Computed values

ordered ZrS1.75Se0.25 (space group No. 160) | DFT-PBE (remark: without LO-TO splitting) | highest zone-center phonon frequency: 315 cm⁻¹
HfMgO7Si2 (space group No. 5) | r²SCAN+D3(BJ) | mean electron effective mass: 0.73 electron masses
AgF6Sn (space group No. 2) | SevenNet-l3i5 (machine-learned potential) (remark: doubtful: it relaxed to a cell whose proportions differ from the given one's by over 8%) | volume: 16.4 Å³ per atom [experiment: volume 14.73 Å³/atom (diffraction)]
ordered Hf0.25Zr0.5Ti0.25O2 (space group No. 38) | RPBE | theoretical band gap: 2.79 eV
4H-tin(IV) sulfide | LAK | theoretical band gap: 1.72 eV [experiment: band gap 2.22 eV (4-layer polytype, optical absorption)]
Mg2Cd2TeSe3 (space group R3m) | PBE0 | theoretical smallest direct gap: 2.485 eV
L11 NiCu (space group R-3m) | DFT-PBE | density of states within about 0.2 eV of the Fermi level: 0.910 states/eV per atom | mean Fermi velocity: 3.307 10⁵ m/s
Ru2Si10W3 (space group No. 12) | PET-OMat-S (machine-learned potential) | volume: 13.6 Å³ per atom
ordered PbTe0.5S0.5 (space group No. 69), 4 GPa | PET-OMat-S (machine-learned potential) | volume: 27.2 Å³ per atom
PdAg2ZnAl4 (space group Amm2), -0.8% biaxial strain in the (010) plane | DFT-PBEsol | mean in-plane stress, positive in tension: -0.235 GPa
TiO2 (space group Fd-3m), +0.75% biaxial strain in the (001) plane | GFN1-xTB (tight binding) | energy relative to the unstrained cell: 0.421 meV/atom | mean in-plane stress, positive in tension: 0.426 GPa
O8ScTa2Y (space group No. 5) | DFT-PBE | bulk modulus: 154 GPa
Na2CuF4 (space group P21/c), +1% uniaxial strain along [010] | DFT-PBE | lattice constant a: 3.357 Å | lattice constant b: 9.521 Å | lattice constant c: 5.704 Å | density: 3.386 g/cm³ | mean distance to the nearest neighbour: 2.052 Å | shortest distance from Na to its first shell of neighbours: 2.317 Å [experiment: Na2CuF4 (P21/c): a = 3.267 Å (single crystal, single-crystal X-ray diffraction, on the paper's own axes)]
NbWO4 (space group Pmn21) | DFT-PBE | volume: 11.6 Å³ per atom
ordered Sn0.2Ge0.1Si0.7 (space group No. 44), shear strain of +3% between the [001] and [100] directions | DFT-r2SCAN | mean distance to the nearest neighbour: 2.417 Å | shortest distance from Si to its first shell of neighbours: 2.372 Å | longest distance from Si to its first shell of neighbours: 2.571 Å
WMoS4 (space group Cm), -3.6% biaxial strain in the (100) plane, other dimensions held | DFT-PBE (remark: doubtful) | mean electron effective mass: 0.48 electron masses
LaYAl2O6 (space group R32), +2.4% biaxial strain in the (0001) plane | DFT-r2SCAN | theoretical smallest direct gap: 5.085 eV
Al2Ga3InN6 (space group No. 8), (001) plane strained biaxially by +0.5% | DFT-PBE | hole mass (harmonic mean over directions): 0.590 m_e | energy relative to the unstrained cell: 0.544 meV/atom | mean in-plane stress, positive in tension: 1.548 GPa
Zr3C2 (space group P63/mmc) | DFT-PBEsol | volume: 15.4 Å³ per atom
FeCo2Pd (space group P4mm) | DFT-PBE | density of states within about 0.2 eV of the Fermi level: 0.864 states/eV per atom | mean Fermi velocity: 3.332 10⁵ m/s | spin polarisation near the Fermi level: -63.31 % | largest spin moment on one atom: 2.859 μB | Drude plasma energy (mean over directions): 6.123 eV | Drude plasma energy (in the basal plane): 6.471 eV
AlInO3 (space group No. 9) | revPBE | theoretical band gap: 2.36 eV
K6CdTe4 (space group P63mc) | PET-MAD-S 1.6 (machine-learned potential) | formation energy: -1.20 eV per atom
ordered Si2.5Ge0.5C2 (space group No. 8), under uniaxial strain of +0.5% in the [100] direction | DFT-PBEsol | lattice constant a: 10.84 Å | lattice constant b: 3.157 Å | lattice constant c: 8.030 Å | density: 3.616 g/cm³ | mean distance to the nearest neighbour: 1.943 Å | shortest distance from Si to its first shell of neighbours: 1.889 Å
Cu4Fe5Pt (space group No. 123) | DFT-PBEsol | density: 10.23 g/cm³ | mean distance to the nearest neighbour: 2.533 Å | lattice constant a: 2.564 Å | lattice constant c: 17.98 Å | mean distance from the Cu site to its first shell of neighbours: 2.583 Å
Ba2NbO6Sc (space group No. 123), (001) plane strained biaxially by -3% | DFT-PBEsol (remark: doubtful) | mean electron effective mass: 0.41 electron masses
GeO6Zr2 (space group No. 71), keeping the HfZr2O6 lattice | DFT-PBE | mean distance to the nearest neighbour: 2.176 Å | mean distance from the Ge site to its 8 nearest neighbours: 2.168 Å
ScAlN2 (space group P-6m2) | DFT-PBEsol (remark: without LO-TO splitting) | highest zone-center phonon frequency: 666 cm⁻¹
ordered PtS0.5Se0.5 (space group No. 187), keeping the Ni2SSe lattice | MACE-MPA-0 (machine-learned potential) | lowest optical phonon at the zone centre (negative if imaginary): 54.88 cm⁻¹
wurtzite gallium antimonide | r²SCAN+D3(BJ) | elastic Debye temperature: 267.0 K [experiment: GaSb (F-43m): Debye temperature 265 K (bulk value)]
Ga3N4Y (space group No. 156) | DFT-PBEsol (remark: without LO-TO splitting) | highest zone-center phonon frequency: 719 cm⁻¹
Ir4Nb3Si4W (space group No. 6) | DFT-PBEsol | density: 12.85 g/cm³ | mean distance to the nearest neighbour: 2.465 Å | lattice constant a: 6.357 Å | lattice constant b: 3.777 Å | lattice constant c: 7.231 Å | β of the conventional cell: 90.17 °
O9Pb3Ti2Zr (space group No. 99) | DFT-PBE (remark: doubtful) | lattice constant c: 14.13 Å